First-principles data

As measured, Cu2 S4 Sn1 Zn1 (I-4) has a volume of 20.02 Å³/atom (293 K, diffraction).
Task: estimate the OFR2 result for Cu2 S4 Sn1 Zn1 in I-4.
Answer: volume 19.6 Å³/atom

In the lab, Li2WO4 (R-3) shows a = 14.376, c = 9.616 Å (powder X-ray diffraction).
Q: What does PBEsol give for Li2WO4 in R-3?
A: The lattice constant a is 14.368 Å and the lattice constant c is 9.579 Å.

Task: estimate the PBE+U result for spinel ZnCr2S4 in Fd-3m.
Answer: elastic constant C33 127 GPa, elastic constant C44 47.6 GPa and elastic constant C66 47.6 GPa

When Mn2VAl (Fm-3m) is measured, the saturation moment per atom is 0.455 μB (L2_1).
Task: estimate the r²SCAN result for L21 Mn2VAl.
Answer: net magnetic moment 1.05 μB/atom

Q: What does PBE give for Hg1 S8 Sb4 in C2/c?
A: The formation energy is -0.23 eV/atom.

When FePt (P4/mmm) is measured, a = 2.722, c = 3.7 Å.
Task: estimate the revPBE result for L10 FePt.
Answer: lattice constant a 2.747 Å and lattice constant c 3.785 Å

Experiment gives Br2 Fe1 (P-3m1) a formation enthalpy of -251 kJ/mol (298 K).
Q: What does r²SCAN give for Br2 Fe1 in P-3m1?
A: The formation energy is -0.72 eV/atom.

Experimentally, YSb (Fm-3m) has a volume of 29.28 Å³/atom (diffraction).
Q: What does BLYP give for rock salt YSb in Fm-3m?
A: The volume is 31.4 Å³/atom.

When Ba2GdInSe5 (Cmc21) is measured, the band gap is 2.24 eV (diffuse reflectance).
Q: What does HSE06 give for Ba2GdInSe5 in Cmc21?
A: The calculated least direct gap is 2.08 eV.

Q: What does r2SCAN+D3 give for delafossite LaCuO2 in R-3m (remark: the highest of several in any direction)?
A: The LO phonon at Γ is 708 cm⁻¹.

Experiment gives LiN3 (C2/m) a bulk modulus of 19.1 GPa (equation of state).
Task: estimate the r2SCAN+rVV10, Reuss's bound, as under hydrostatic pressure result for LiN3 in C2/m.
Answer: bulk modulus 39 GPa

When Cl7 Nb3 Se5 (P21/m) is measured, the band gap is 1.49 eV (monoclinic, 300 K).
Q: What does G0W0 from r2SCAN give for Cl7 Nb3 Se5 in P21/m (on the r2SCAN+rVV10 structure)?
A: The calculated band gap is 2.24 eV.